Computed values

Mo₅Ti (100) (P2/m), 8.3 Å thick film by DFT-PBE -> vacuum work function 3.85 eV
Ti₄CN (Cmmm), tin at the titanium position (SnTi) (next to 2 C and 1 N), sublattice concentration 1/16 by DFT-PBEsol -> lattice parameter a 6.944 angstrom, cell parameter along the b axis 7.152 angstrom, lattice parameter c 3.058 angstrom, ⟨d⟩ from the doped site to its 3 NNs 2.321 angstrom, relative change in volume per atom 1.741 %
Al₂GaN₃ (100) (Cmc2₁), 14.1 Å thick film by HSE06@PBE -> calculated minimum direct band gap 4.078 eV; vs observed: Al2GaN3 (alloy, P63mc): band gap 4.87 eV (film, optical transmittance and reflectance)
vacancy-ordered double perovskite SnCs₂Br₆ (111), 6.2 Å thick film by RPBE (remark: doubtful: it includes the strain energy of another functional's geometry) -> surface energy γ 0.02 J m-2
rock-salt GdN (001), 9.8 Å thick film by DFT-PBEsol -> vacuum work function 2.74 eV
CrZr₂HfN₄ (R3m), cobalt at the chromium position (CoCr), sublattice concentration 1/4 by DFT-PBE (remark: doubtful) -> lattice parameter a 3.204 angstrom, lattice parameter c 30.31 angstrom, ⟨d⟩ from the doped site to its 6 NNs 2.231 angstrom, relative change in volume per atom 0.610 %
TiNbP2 (Imm2), (100) surface, 5.0 Å film by DFT-PBE -> electronic DOS in a window of about ±0.2 eV centered on the Fermi energy 0.814 states/eV per atom
Ag (Fm-3m), (111) surface, 11.7 Å film by PBE+D3 -> vacuum work function 4.51 eV; vs observed: work function 4.72 eV (fcc, (111) face, photoelectric measurement)
Sn₂In₂Au (Aea2), zinc at the gold position (ZnAu), Zn doping level: 25% by DFT-PBEsol -> electronic DOS in a window of about ±0.4 eV centered on the Fermi energy 0.439 states/eV per atom
L10 PdPt (P4/mmm), (101) surface, 13.5 Å film by DFT-PBEsol -> surface energy γ 1.79 J m-2
ZnMgO₂ (P3m1) by rSCAN -> calculated minimum direct band gap 2.294 eV; vs observed: ZnMgO2 (alloy, P63mc): band gap 4.5 eV (film)
ZrCl₄ (P-1) by HSE06@PBE -> calculated largest energy gap near the Fermi level 5.179 eV, calculated occupied-unoccupied gap 5.179 eV
Al₂Ga₂ScInN₆ (Cm) by DFT-r2SCAN (remark: doubtful: it includes the strain energy of another functional's geometry) -> mixing energy relative to InGa₃Al₂N₆ and InSc₃Al₂N₆ in the Cm structure 12.18 meV per atom
LaOBiS2 (P4/nmm), sheet, 1 layer by DFT (LDA) (remark: doubtful: it includes the strain energy of another functional's geometry) -> energy of cleavage 0.47 J m-2
Li3BN2 (P42/mnm) by PBEsol+D3 -> calculated largest energy gap near the Fermi level 3.419 eV, calculated occupied-unoccupied gap 3.419 eV
TiHfN₂ (P2/m), neutral hafnium vacancy (VHf) (site 2 of 2), supercell of 24 atoms by DFT-PBE -> electronic DOS in a window of about ±0.4 eV centered on the Fermi energy 0.318 states/eV per atom
Sn₃CGe₂ (P3m1) by DFT-r2SCAN -> E_form 0.48 eV/atom
wurtzite HgTe (11-20), 11.5 Å thick film by DFT-HSE06 -> calculated band gap 1.22 eV; vs observed: bulk HgTe (F-43m): band gap 0 eV (a semimetal, at an unstated temperature)
HfZnO₃ (11-20) (R3c), 10.6 Å thick film by DFT-PBE -> ionization energy 6.51 eV
Ca2Pb3Sn3 (P-4m2) by DFT-r2SCAN -> electronic DOS in a window of about ±0.4 eV centered on the Fermi energy 0.426 states/eV per atom
ilmenite NbLiO₃ by DFT-PBEsol -> volume per atom 11.0 A^3/atom; vs observed: volume 11.26 Å³/atom (diffraction)
GeSiO4 (Cmmm), In substituting for Si, 1 in 4 by DFT-PBEsol -> lattice parameter a 6.287 angstrom, cell parameter along the b axis 6.208 angstrom, lattice parameter c 2.857 angstrom, ⟨d⟩ from the doped site to its 6 NNs 2.070 angstrom, relative change in volume per atom 7.777 %
Ti2TaAl5 (P4/mmm), W substituting for Ta, 1 in 4 by PET-OMat-S (machine-learned potential) -> substitution energy 0.57 eV
NiGe (Pmmn) by DFT-r2SCAN -> electronic DOS in a window of about ±0.2 eV centered on the Fermi energy 0.306 states/eV per atom, average band velocity magnitude at EF 6.205 10⁵ m/s